Computed values

CsRb2ReO4 (I-4) by DFT-PBEsol => lowest optical phonon at the zone centre (negative if imaginary) 51.01 cm⁻¹, mean electronic relative permittivity 3.325, long-wavelength refractive index (mean over directions) 1.823
TiV₁₅ intermetallic (No. 221) by DFT-PBEsol => lowest optical phonon at the zone centre (negative if imaginary) 138.4 cm⁻¹
Cd₂Pb₂Sb₃P (No. 5) by PET-MAD-S 1.6 (machine-learned potential) => lowest optical phonon at the zone centre (negative if imaginary) 37.67 cm⁻¹
rock-salt NaCl (No. 225), +1.5% (110) biaxial strain by DFT-PBEsol => lowest optical phonon at the zone centre (negative if imaginary) 146.1 cm⁻¹, mean electronic relative permittivity 2.551, long-wavelength refractive index (mean over directions) 1.597 [experiment: unstrained NaCl (Fm-3m): electronic permittivity = 2.34; unstrained NaCl (rocksalt, Fm-3m): refractive index = 1.544 (white light)]
Ba2IrNiO6 (Fm-3m) by DFT-PBEsol (remark: doubtful) => lowest optical phonon at the zone centre (negative if imaginary) 118.1 cm⁻¹
calcium iridium indium germanide (Ca₂Ir₄InGe₃) (No. 115) by DFT-PBEsol => lowest optical phonon at the zone centre (negative if imaginary) 47.32 cm⁻¹
zirconium gallium carbide (Zr₅Ga₂C₃) (No. 166) by PET-MAD-S 1.6 (machine-learned potential) => lowest optical phonon at the zone centre (negative if imaginary) 59.88 cm⁻¹
Cu₃NiSe₂S₂ (No. 35) by PET-OMat-S (machine-learned potential) => lowest optical phonon at the zone centre (negative if imaginary) 67.27 cm⁻¹
MgAu2SiS2Se2 (C2) by PET-MAD-S 1.6 (machine-learned potential) => lowest optical phonon at the zone centre (negative if imaginary) 42.25 cm⁻¹
CO2 (P21/c) by DFT-PBEsol => lowest optical phonon at the zone centre (negative if imaginary) 65.46 cm⁻¹, mean electronic relative permittivity 2.991, long-wavelength refractive index (mean over directions) 1.729 [experiment: CO2 (solid, Pa-3): refractive index = 1.41 (at 589 nm)]
RhPd7 (Fm-3m) by DFT-PBEsol => lowest optical phonon at the zone centre (negative if imaginary) 107.6 cm⁻¹
ruthenium molybdenum nitride (RuMoN₂) (No. 166) by MACE-MPA-0 (machine-learned potential) => lowest optical phonon at the zone centre (negative if imaginary) -327.1 cm⁻¹
VRh₂ intermetallic (No. 139) by MACE-MPA-0 (machine-learned potential) => lowest optical phonon at the zone centre (negative if imaginary) 94.72 cm⁻¹
calcium cobalt ruthenium germanide (CaCoRuGe₂) (No. 119) by MACE-MPA-0 (machine-learned potential) => lowest optical phonon at the zone centre (negative if imaginary) 116.8 cm⁻¹
Ca₂LaYMg₄Si₄ (No. 12) by MACE-MPA-0 (machine-learned potential) => lowest optical phonon at the zone centre (negative if imaginary) 33.52 cm⁻¹
Ru₇Ir₃ intermetallic (No. 187) by PET-OMat-S (machine-learned potential) => lowest optical phonon at the zone centre (negative if imaginary) 47.60 cm⁻¹
Fe6CoAl (P4/mmm) by EAM (force field) => lowest optical phonon at the zone centre (negative if imaginary) 122.9 cm⁻¹
Ta₈Sn intermetallic (No. 139) by PET-OMat-S (machine-learned potential) => lowest optical phonon at the zone centre (negative if imaginary) 60.49 cm⁻¹
La₂CoIn₈ intermetallic (No. 123) by DFT-HSE06 => lowest optical phonon at the zone centre (negative if imaginary) 46.74 cm⁻¹
barium tetragermanate (No. 150), +1.6% biaxial (11-20) strain at constant perpendicular cell length by DFT-PBEsol => lowest optical phonon at the zone centre (negative if imaginary) 43.57 cm⁻¹, mean electronic relative permittivity 3.528, long-wavelength refractive index (mean over directions) 1.878 [experiment: unstrained BaGe4O9 (P321): refractive index = 1.797 (at 589 nm, in the basal plane, polarizing microscope)]
PdNi₂In intermetallic (No. 123) by DFT-PBEsol => lowest optical phonon at the zone centre (negative if imaginary) 119.4 cm⁻¹
Zn₈S₆TeSe (No. 6) by Stillinger-Weber (force field) => lowest optical phonon at the zone centre (negative if imaginary) 82.74 cm⁻¹
scandium sesquitelluride (No. 167) by DFT-PBEsol => lowest optical phonon at the zone centre (negative if imaginary) 54.67 cm⁻¹
KZnBi intermetallic (No. 129) by optB88-vdW => lowest optical phonon at the zone centre (negative if imaginary) 29.20 cm⁻¹